Simulation summary

* Na2O9W3 (P-3m1, #164): GGA-PBEsol cell length a 5.453 Å, cell parameter along the c axis 6.677 Å, density ρ 7.162 g cm⁻³, average distance from each atom to its closest neighbor 2.033 Å
* CdK2O6Se2 (R-3m, #166), on the lattice of Rb2CdSe2O6: HSE06@PBE computed energy band gap 5.25 eV; vs observed: unstrained CdK2O6Se2 (R-3m): band gap = 4.77 eV (powder, UV-vis diffuse reflectance)
* ordered ZnS0.5Se0.5 (P3m1, #156), +3% biaxial strain in the (0001) plane, other dimensions held: HSE computed lowest direct band-gap energy E_dir 2.251 eV
* Se5V2 (I4/mmm, #139), at 2 GPa: GGA-PBE atomic volume 33.2 Å³ per atom
* WGe3O8 (C2): GGA-PBEsol average electron effective mass 0.84 m₀
* BrClN2Sn2, freestanding sheet: HSE computed energy band gap 1.84 eV
* tetragonal O2Zr, -2.4% uniaxial strain along [001]: MACE-MPA-0 (machine-learned potential) (remark: without LO-TO splitting) top zone-centre optical mode 619 cm^-1; vs observed: unstrained O2Zr (tetragonal, P42/nmc): highest zone-centre phonon = 648 cm⁻¹ (powder, Raman spectroscopy)
* ZnMgSeTe (P3m1): GGA-PBE harmonic average of the effective mass of holes over crystal directions 0.341 m₀
* ordered Sn0.5Ge0.5S (P2_1/m, #11): SCAN (remark: doubtful: it includes the strain energy of another functional's geometry) formation energy from the elements -0.36 eV/atom
* AlN2W (Imm2, #44), on the lattice of VWN2: AM05 DOS within ~0.2 eV of EF 0.338 states/eV per atom, mean Fermi velocity ⟨vF⟩ 3.617 10⁵ m/s
* CGeSi2 (Cm, #8), +3.6% shear strain between [010] and [001]: GGA-PBEsol average distance from each atom to its closest neighbor 2.023 Å, d_min(C–first shell) 1.903 Å, largest C–ligand distance in the first coordination shell 2.001 Å
* AlAs3BGa (P3m1, #156): PET-MAD-S 1.6 (machine-learned potential) arithmetic mean of the Voigt and Reuss shear moduli 53.54 GPa, polycrystalline Young's modulus (Hill) 131.6 GPa, elastic modulus C11 149.0 GPa, elastic modulus C12 46.30 GPa, elastic modulus C13 33.33 GPa, elastic modulus C33 208.0 GPa
* ordered Hf0.25Zr0.75O2 (Pmm2, #25), +1.6% biaxial strain in the (100) plane: GGA-PBE largest Hf–ligand distance in the first coordination shell 2.080 Å, εzz (z normal to the (100) plane) -1.249 %
* ordered Al0.25Ga0.75Sb (P3m1, #156), at 2 GPa: GGA-PBE cell length a 4.327 Å, cell parameter along the c axis 14.24 Å, density ρ 5.200 g cm⁻³, average distance from each atom to its closest neighbor 2.654 Å, d_min(Ga–first shell) 2.653 Å, largest Ga–ligand distance in the first coordination shell 2.664 Å
* NiO (P42/mmc): HSE computed lowest direct band-gap energy E_dir 2.299 eV; vs observed: NiO (R-3m): band gap = 4.0 eV (powder, O K-edge x-ray emission and absorption)
* ordered Sc0.5In0.5N (R-3m, #166), -2.4% biaxial strain in the (0001) plane: GGA-PBEsol atomic volume 11.5 Å³ per atom